DFT results

compound; space group; case; theory; remark; result; lab value
trigonal Ca₂Al₂S₂Se₃; P3̄m1, no. 164; -; rVV10; -; "elastic constant C13 19.39 GPa; elastic constant C33 56.19 GPa; elastic constant C44 13.67 GPa; Poisson's ratio (Hill average) 0.284"; -
As3SbSe2Te4; R3m; -; rVV10; -; formation energy 0.0 eV/atom; -
CrB-type YGe; Cmcm, no. 63; -3.6% uniaxial strain parallel to [100]; r2SCAN+SOC; doubtful; energy relative to the unstrained cell 11.19 meV/atom; -
β-GaSe; -; -1.5% uniaxial strain parallel to [11̄00]; HSE06+D3; without LO-TO splitting; highest zone-center phonon frequency 313 cm-1; unstrained GaSe (hexagonal layered (beta), P63/mmc): highest zone-centre phonon = 306.4 cm⁻¹ (single crystal, Raman scattering)
D022 NbPd3; I4/mmm; -; r²SCAN; without LO-TO splitting; highest zone-center phonon frequency 207 cm-1; -
trigonal W₃MoS₃Se₅; P3m1, no. 156; at p = 3 GPa; HSE06+D3(BJ); -; calculated smallest direct gap 1.646 eV; -
CaCd2Zn2Te5; R3m; +1.5% uniaxial strain along [0001]; GGA-PBEsol; -; volume 33 Å³/atom; -
trigonal NaLiHfF₆; P312, no. 149; -; DD-r2SCANH; -; calculated smallest direct gap 13.81 eV; -
RbCdIrBr4Cl2; C2; -; GGA-PBEsol; -; "hole mass (harmonic mean over directions) 2.145 m_e; shear modulus (Hill average) 6.09 GPa; Young's modulus (Hill average) 16.21 GPa; highest zone-centre vibration of the computed cell 319.7 cm⁻¹; energy of mixing from RbCdIrCl6 and RbCdIrBr6 in the P312 structure -0.909 meV/atom; Poisson's ratio (Hill average) 0.332"; -
monoclinic WVN; C2/m, no. 12; -; GGA-PBEsol; -; phonon-limited resistivity at 300 K 39 μΩ cm; -
tetragonal Ga₇PSb₆; I4̄m2, no. 119; -; GGA-PBEsol; -; lowest optical phonon at the zone centre (negative if imaginary) 36.60 cm⁻¹; -
trigonal Ge₅Si; P3̄m1, no. 164; -; GGA-PBEsol; without LO-TO splitting; highest zone-center phonon frequency 384 cm-1; -
SmNi2P2; Fmmm; -; GGA-PBEsol; -; "density of states within about 0.4 eV of the Fermi level 1.724 states/eV per atom; largest spin moment on one atom 5.417 μB"; -
cubic YGdAl₄; F4̄3m, no. 216; -; r²SCAN; -; "density of states within about 0.2 eV of the Fermi level 0.431 states/eV per atom; spin polarisation near the Fermi level -29.83 %; largest spin moment on one atom 7.451 μB"; -
monoclinic ZrSnTe₄; P2/m, no. 10; -; LDA; doubtful; density of states within about 0.2 eV of the Fermi level 0.475 states/eV per atom; -
Sr2CoO2Cl2; I4/mmm; -; GGA-PBEsol; -; net magnetic moment 0.3 μB/atom; -
monoclinic Ge₃SSeTe; Cm, no. 8; -; LDA; doubtful: it includes the strain energy of another functional's geometry; formation energy -0.2 eV/atom; -
Sc2Ge2Se7; C2/m; -; r²SCAN; -; calculated band gap 0.0 eV; -
tetragonal LaAgIn₅; P4/mmm, no. 123; -; PBEsol+D3(BJ); -; density of states within about 0.4 eV of the Fermi level 0.413 states/eV per atom; -
Cd3ZnSe4; Amm2; -; GGA-PBEsol; -; formation energy -0.6 eV/atom; -
MgSnO3; R3c; -; PBE0-1/3; -; calculated smallest direct gap 5.790 eV; -
monoclinic HfTi₂GeO₈; P2/m, no. 10; -; HSE; -; calculated band gap 3.4 eV; -
tetragonal NaCu₂PSe₄; I4̄2m, no. 121; -; vdW-DF-cx; -; lowest optical phonon at the zone centre (negative if imaginary) -26.31 cm⁻¹; -
orthorhombic Li₂HfO₃; Cmmm, no. 65; -; WC; without LO-TO splitting; highest zone-center phonon frequency 643 cm-1; -